Computed values

compound  symmetry  functional  atomic volume [Å3/atom]  measured
K2LiNbO4  No. 12  DFT (r2SCAN)  16.8  -
TiPd5Cd2  No. 139  DFT (r2SCAN)  15.8  -
Ba3MoO6  No. 225  BEEF-vdW  17.8  -
dolomite-type BaTi(BO3)2  R-3  DFT (r2SCAN)  12.0  volume = 11.92 Å³/atom (diffraction)